Calculations on Cd5ZnS3Se3 (P3m1, trigonal) with GGA-PBEsol yield a lowest zone-center optical phonon frequency (negative if imaginary) of 23.39 cm-1.
With GGA-PBEsol, we obtain for SbMoN (P4/nmm, tetragonal) a lowest zone-center optical phonon frequency (negative if imaginary) of -137.1 cm-1.
Calculations on LiBiO3 (R-3c, rhombohedral) with GGA-PBE yield a lowest zone-center optical phonon frequency (negative if imaginary) of -153.8 cm-1.
Calculations on Pb2ZrTiO6 (I4/m, tetragonal) with GGA-PBEsol yield a lowest zone-center optical phonon frequency (negative if imaginary) of -72.90 cm-1, a one-third of the trace of the high-frequency dielectric tensor of 7.588, a long-wavelength refractive index n_∞ averaged over polarisation directions of 2.755 and a birefringence Δn (n_e − n_o) of 0.022. Experiment gives PbZr0.5Ti0.5O3 (alloy, P4mm) a refractive index of 2.54 (film, ellipsometry at 633 nm). Experiment gives PbZr0.5Ti0.5O3 (perovskite, P4mm) an electronic permittivity of 5.64 (film, spectroscopic ellipsometry).
Calculations on In4Sb3P (P-43m, cubic) with GGA-PBEsol yield a lowest zone-center optical phonon frequency (negative if imaginary) of 42.82 cm-1.
With MACE-MPA-0+D3(BJ) (machine-learned potential), we obtain for GeSiN2 (P3m1, trigonal) a lowest zone-center optical phonon frequency (negative if imaginary) of 126.3 cm-1.
With GGA-PBE, we obtain for Al2PAs (R3m, rhombohedral) (ε_biax = -1.2% in the (0001) plane) a lowest zone-center optical phonon frequency (negative if imaginary) of 91.23 cm-1.
Calculations on BaCdOS (Cmcm, orthorhombic) with MACE-MPA-0 (machine-learned potential) yield a lowest zone-center optical phonon frequency (negative if imaginary) of -49.62 cm-1.
With MEAM (force field), we obtain for zinc blende AlN (ε_biax = +1% in the (111) plane) a lowest zone-center optical phonon frequency (negative if imaginary) of 786.6 cm-1.
Calculations on Li2BiAsF12 (P-1, triclinic) with SevenNet-l3i5 (machine-learned potential) yield a lowest zone-center optical phonon frequency (negative if imaginary) of 53.21 cm-1.
With GGA-PBE, we obtain for GeSi7 (R3, rhombohedral) a lowest zone-center optical phonon frequency (negative if imaginary) of 124.9 cm-1.
With PET-OMat-S (machine-learned potential), we obtain for Nb3Ni2Al7 (Fmmm, orthorhombic) a lowest zone-center optical phonon frequency (negative if imaginary) of -102.0 cm-1.